Simulation summary

| Crystal | Space group | Case | Functional | Atomic volume [A^3/atom] | experiment |
|---|---|---|---|---|---|
| Co1 Ni3 Si4 | Pm | at 4 GPa | DFT-PBE | 11.8 | - |
| P2 Ru2 Y1 | I4/mmm | - | DFT-PBE | 15.7 | - |
| ordered GaTe0.5Se0.5 | Fmmm | +1% biaxial strain in the (001) plane | PET-OMAD-S (machine-learned potential) | 24.8 | - |
| In1 N3 Sc1 Y1 | P3m1 | - | DFT (r2SCAN) | 12.8 | - |
| Ag1 Lu1 Sn1 | P-62m | - | DFT (r2SCAN) | 22.5 | - |
| rock-salt LiBr | Fm-3m | at 15 GPa | PET-OMAD-S (machine-learned potential) | 15.0 | LiBr (Fm-3m) at ambient pressure: volume 20.81 Å³/atom (diffraction) |
| Ag1 La1 Sb2 | P4/nmm | - | DFT (LDA) | 25.3 | - |
| Ge1 Nb1 S8 Si1 Y1 | I-4m2 | -3% biaxial strain in the (001) plane | MACE-MPA-0 (machine-learned potential) | 21.6 | - |
| TaSnTe4 | P2/m | - | PBE+D3(BJ) | 29.2 | - |
| Al1 In3 P1 Sb3 | Pmm2 | - | DFT-PBE | 32.2 | - |
| lead-tin yellow type I | P4_2/mbc | +2.4% biaxial strain in the (100) plane | DFT-PBE | 18.6 | - |
| B1 Ga1 P2 | R3m | - | MACE-MPA-0 (machine-learned potential) | 15.8 | - |
| Nb1 O14 Ta1 Y6 | C2/m | -1.5% biaxial strain in the (010) plane | SevenNet-l3i5+D3(BJ) (machine-learned potential) | 13.1 | - |
| Co2Fe3 | R-3m | - | DFT-PBE | 11.5 | - |
| Bi2 Ge1 Te4 | R-3m | - | r2SCAN+rVV10 | 32.5 | volume 29.61 Å³/atom (diffraction) |
| O6 Pb2 Ru1 Ti1 | I4/m | - | DFT-PBEsol | 12.1 | - |